Calculated properties

CoC2N2S2 [C2/m, #12]; HISS; maximum site-projected spin moment: 2.605 μB; vs expt.: ordered moment 3.018 μB (for Co, 1.5 K, powder neutron diffraction)
AuCo7 [Fm-3m, #225]; LDA; average volume per atom: 10.9 Å^3/atom
AgCu2SbTe4 [I-42m]; MACE-MPA-0 (machine-learned potential); softest optical mode frequency at q = 0 (negative if unstable): 40.25 cm^-1
Ba2CN2Br2 [C2/m, #12]; SG4; ε∞ (isotropic average): 3.468; polarization-averaged long-wavelength refractive index: 1.862
WAl2O6 [P-31m, #162], at 2.5 GPa; r2SCAN; unit cell dimension a: 4.741 angstrom; unit-cell edge length c: 4.261 angstrom; D_calc: 6.684 g/cm^3; average distance from each atom to its closest neighbor: 1.891 angstrom; distance from tungsten to the closest atom in its first coordination shell: 1.922 angstrom; first-shell W bond distance (max.): 1.922 angstrom
HgGeF6 [R-3, #148]; r²SCAN+rVV10; enthalpy of formation: -2.31 eV/atom
InAu2Y3 [P4/mmm, #123], +1% biaxial strain in the (100) plane; PET-OMat-S (machine-learned potential); softest optical mode frequency at q = 0 (negative if unstable): 42.57 cm^-1
ordered Hg0.75Zn0.25Te [I-42m, #121]; HSE06; enthalpy of formation: -0.36 eV/atom
lithium tetraiodoaluminate (LiAlI4) [I-4, #82], -1.5% biaxial strain in the (100) plane, other dimensions held; PBEsol (remark: without LO-TO splitting); top zone-centre optical mode: 337 cm^-1
Ta3Mo2 [R-3m]; HSE06; D(E) averaged from about 0.2 eV below to about 0.2 eV above EF: 0.564 states/eV per atom
CuAgHgSnS4 [I-4]; r2SCAN; D_calc: 5.603 g/cm^3; average distance from each atom to its closest neighbor: 2.378 angstrom; unit cell dimension a: 5.737 angstrom; unit-cell edge length c: 11.15 angstrom; avg. distance from Cu to its 4 NNs: 2.290 angstrom; avg. distance from Ag to its 4 NNs: 2.546 angstrom
CsP3 [I4/mcm, #140]; PBEsol; softest optical mode frequency at q = 0 (negative if unstable): 16.58 cm^-1
ZnAg3La4 [P4/mmm, #123], at 8 GPa; r2SCAN; unit cell dimension a: 3.666 angstrom; unit-cell edge length c: 14.49 angstrom; D_calc: 8.056 g/cm^3; average distance from each atom to its closest neighbor: 3.149 angstrom
RbK4AuSb2 [R-3m]; vdW-DF3-opt1; enthalpy of formation: -0.52 eV/atom
IrLaSi3 [I4mm, #107]; r2SCAN; enthalpy of formation: -0.90 eV/atom
In4AlAs3Sb2 [Imm2]; HSE06; enthalpy of formation: -0.31 eV/atom